HSE06@PBE predicts that ordered AlP₀.₅As₀.₅ in R3m (under biaxial strain of +1% in the (0001) plane) has a calculated smallest direct gap of 2.871 eV.

PBEsol predicts that In₅CuSe₈ in P4̄2m has a formation energy of -0.5 eV/atom.

SevenNet-0 (machine-learned potential) gives Ni4ZnO5 in Immm (+1% biaxial strain in the (001) plane) a volume of 10 Å³/atom.

optB86b-vdW predicts that SiPd in P63/mmc has a volume of 16 Å³/atom. Experiment gives SiPd (Pnma) a volume of 14.65 Å³/atom (diffraction).

PBE+D3(BJ) predicts that WSeS in P-6m2 (-1.2% biaxial strain in the (0001) plane) has a strain normal to the (0001) plane of 0.422 %.

GLLB-SC gives a 2D slab of ordered InGa₀.₅Al₀.₅Se₃ (both in-plane lattice constants changed by +6%) a mean electron effective mass of 0.37 m_e.

PBE+D3(BJ) gives GeSiO4 in C2 (-1.5% uniaxial strain along [001], other dimensions held) a mean electron effective mass of 0.64 m_e.

PBE+D3(BJ) gives Ruddlesden–Popper TiLaLiO₄ (under biaxial strain of -1.5% in the (001) plane) a calculated band gap of 2.4 eV.

SevenNet-l3i5 (machine-learned potential) gives Zn₂Cd₃MgO₆ in Cm (under biaxial strain of -0.8% in the (001) plane) an energy relative to the unstrained cell of 0.821 meV/atom and a mean in-plane stress, positive in tension of -1.146 GPa.

RPBE gives NbBiPb₂O₆ in Amm2 (remark: doubtful: it relaxed to a cell whose proportions differ from the given one's by over 8%) a volume of 19 Å³/atom.

HSE06@PBE gives ordered Sn₀.₇₅Si₀.₂₅O₂ in Cmmm (+2% strain applied along the [001] axis) a calculated band gap of 2.6 eV.

PBE gives PbMgSSe in R3m a bulk modulus of 57 GPa.

PBEsol gives HfY₂SiO₇ in Cm a lattice constant a of 6.785 Å, a lattice constant b of 9.179 Å, a lattice constant c of 5.183 Å, a density of 5.201 g/cm³, a mean distance to the nearest neighbour of 1.858 Å and a β of the conventional cell of 100.9 °.

vdW-DF-cx predicts that Pt₆CoMn in P4mm has a density of states within about 0.4 eV of the Fermi level of 1.144 states/eV per atom and a largest spin moment on one atom of 3.755 μB.

PBE+U gives ReMo₃Eu₂ in P6₃/mmc a volume of 20 Å³/atom.

PBEsol gives a 2D slab of PtSSe (remark: doubtful) an electron affinity of 4.1 eV.

PBEsol gives Ta₄Ti₄CN₇ in Amm2 a formation energy of -1.4 eV/atom.

r²SCAN gives GaAlO₃ in R3c (under biaxial strain of +3.6% in the (0001) plane) a mean electron effective mass of 0.32 m_e.

r2SCAN+D3(BJ) predicts that 2H-gallium antimonide (+3.38% shear, axes [11̄00] and [112̄0]) (remark: without LO-TO splitting) has a highest zone-center phonon frequency of 230 cm-1. When unstrained GaSb (zinc blende, F-43m) is measured, the highest zone-centre phonon is 225.6 cm⁻¹ (Raman scattering).

rVV10 gives NbMoTe4 in P-6m2 (-4.5% uniaxial strain along [11-20]) a density of states within about 0.2 eV of the Fermi level of 0.580 states/eV per atom, an energy relative to the unstrained cell of 14.64 meV/atom and a uniaxial stress, positive in tension of -3.514 GPa.

SevenNet-l3i5 (machine-learned potential) gives hexagonal-diamond germanium in P6₃/mmc (under biaxial strain of +0.75% in the (0001) plane) a volume of 24 Å³/atom. Experimentally, unstrained Ge (Fd-3m) has a volume of 22.63 Å³/atom (diffraction).

PBE+D4 gives ordered Mg₀.₇₅Zn₀.₂₅O in Pm3̄m an energy relative to the R-3m structure of -1.66 meV/atom.

PET-OMAD-S+D3(BJ) (machine-learned potential) gives indium nitride a lowest optical phonon at the zone centre (negative if imaginary) of 77.86 cm⁻¹.

LDA+U gives ordered MnZr₀.₅Ti₀.₅O₃ in R3 (under biaxial strain of +2.4% in the (0001) plane) (remark: not the ground state) a net magnetic moment of 1.0 μB/atom.